Formula  Space group  System  Theory  Remark  Result  experiment
CoSe2 (cobalt diselenide)  P-3m1  isolated sheet, 1L  rVV10  -  energy of formation -0.11 eV/atom  -
Ir2HgO6  P-31m  neutral Ir interstitial, 27-atom cell  r2SCAN  -  largest shift of a host atom 0.457 Å  -
Ge5Si  P21  Al_{Ge} (site 2 of 5), site fraction 1/20  r²SCAN+SOC  doubtful: it includes the strain energy of another functional's geometry  substitution energy 0.41 eV  -
Cu2SiS3  Cmc21  Cd_{Cu}, site fraction 1/12  HSE06  -  calculated widest gap near the Fermi level 0.994 eV; calculated gap between filled and empty levels 0.943 eV; net spin moment of the cell 1 μB; largest spin moment on one atom 0.206 μB  undoped Cu2SiS3 (Cc): band gap 2.56 eV (powder)
Mg2Ir2Al  Immm  -  optPBE-vdW  -  energy of formation -0.58 eV/atom  -
CuGe2P3  Imm2  neutral O interstitial, 30-atom cell, from the pure elements  BEEF-vdW  doubtful: it includes the strain energy of another functional's geometry  defect formation energy -0.98 eV  -
VRhAs  -  (100) surface slab, approximately 12 Å thick  optB88-vdW  -  net moment 0.11 μB/atom  -
Pt9AgCu2  P4/mmm  neutral Pt vacancy (site 4 of 4), 48-atom cell  r2SCAN  -  mean outward shift of the defect site's first shell of neighbours -0.045 Å; largest shift of a host atom 0.128 Å  -
Pt3Ni2Al  Cmmm  (010) surface plane, d_slab = 5.8 Å  r2SCAN  -  net moment 0.46 μB/atom  -
ordered Hf0.5Ti0.5Ge2  C2/m  -  HSE06  -  density of states within about 0.4 eV of the Fermi level 0.425 states/eV per atom  -
Nb4Te5S  Cm  -  r2SCAN  doubtful: it includes the strain energy of another functional's geometry  energy of formation -0.60 eV/atom  -
LiBa2AgP2  P-6m2  (11-20) surface plane, d_slab = 4.4 Å  PBEsol  -  surface energy 0.65 J/m2  -